Calculated properties

| crystal | symmetry | theory | remark | theoretical band gap E_g [eV] | measured |
|---|---|---|---|---|---|
| Al2GaP3 | Pmn2_1 | TASK | - | 2.40 | - |
| VMg4Ca7O12 | P3m1 | PBE0 | - | 4.26 | - |
| SnHgK2Te4 | I-42m | HSE06 | - | 1.10 | - |
| Ba12MnRu3O28 | P1 | HSE06 | - | 0.42 | - |
| MgZn2As2O8 | P2_1/c | an optimally tuned hybrid with spin-orbit coupling | - | 6.43 | - |
| HgCdS2 | P-4m2 | an optimally tuned hybrid with spin-orbit coupling | - | 1.44 | - |
| B1 magnesium selenide | - | B3LYP | - | 3.03 | MgSe (zinc blende, F-43m): band gap = 4.05 eV (300 K) |
| Ba3CdNb2O9 (barium cadmium niobate) | P-3m1 | HSE06 | - | 4.49 | - |
| Bi2Pb2Se5 | P-3m1 | evGW0 | - | 0.81 | - |
| Ag6TeO8 | R-3 | HSE06 | - | 0.67 | - |
| Bi4Sb2Te3 | P-3m1 | HSE06 | - | 0.49 | - |
| ZnPt(CN)4 | P42/mcm | HSE06 | - | 5.51 | - |
| Bi2Sr3O | Cmcm | HSE06 | - | 0.00 | - |
| Sr3Ga2N4 | Pnna | HSE06 | - | 2.78 | - |
| AgDyTe2 | P-42_1m | HSE06 | 4f levels left out | 1.44 | - |
| Ag3InF7 | Cm | HSE06 | - | 0.46 | - |
| VLiRb2O4 | Cmc2_1 | HSE06 | - | 5.63 | optical gap = 3.8 eV (at an unstated temperature, by diffuse reflectance, on a polycrystalline sample) |
| BaMg2Bi2 | P-3m1 | HSE06 | - | 1.12 | - |
| CdCaSi2As4 | I-4 | HSE06 | - | 0.85 | - |
| Sn3SiO5 | P2_1 | HSE06 | - | 2.28 | - |
| Sn3GeTe4 | R3m | r²SCANh | - | 0.61 | - |
| Cd2MgS3 | Cmc2_1 | DD-r²SCANH with spin-orbit coupling | - | 3.65 | - |
| GaBF4 | I-42m | HSE06 | - | 6.05 | - |
| beta-rubidium oxalate | - | HSE06 | - | 4.66 | - |